Computed values

1. GaTe, sheet, +1.5% biaxial strain in its plane: PBEsol minimum optical phonon frequency ω_min at the Γ point (imaginary modes negative) 43.15 cm⁻¹
2. ZrO2 in P42/nmc: GW (G₀W₀@LDA) calculated minimum direct band gap 5.910 eV [lab value: ZrO2 (tetragonal, P42/nmc): smallest direct gap 5.87 eV (film, nanostructure, 5 nm layers in Al2O3 nanolaminate, Al2O3 absorption subtracted, optical transmission and reflection)]
3. Sr2ZnReO6 in Fm-3m, #225: PBEsol cell volume per atom 12 Å^3/atom [lab value: Sr2ZnReO6 (I4/m): volume 12.46 Å³/atom (diffraction)]
4. GaAl3O6 in R3, #146, (0001) biaxial strain, ε = +1.5%: PBEsol calculated bandgap energy 4.8 eV [lab value: GaAl3O6 (alloy, R-3c): band gap 7.88 eV (film, XPS energy-loss onset)]
5. γ-TiCu in P4/nmm, #129, uniaxially strained by -1% along [001]: PBEsol density of states within about 0.2 eV of the Fermi energy 0.610 states/eV per atom, average electron speed at the Fermi level 3.630 10⁵ m/s
6. ZrSnSe4 in P-3m1, #164, (0001) biaxial strain, ε = +2.4%: PBE+D3(BJ) strain energy 10.24 meV per atom, ⟨σ_∥⟩ (tension positive) 2.748 GPa
7. VMoN2 in P4/mmm, at 6 GPa: PBE (remark: doubtful) average electron speed at the Fermi level 3.948 10⁵ m/s, highest spin magnetic moment among all atomic sites 0.447 μB
8. SrAl2Ga2 in P-3m1: PBE (remark: without LO-TO splitting) highest-frequency Γ mode without LO–TO splitting 244 cm⁻¹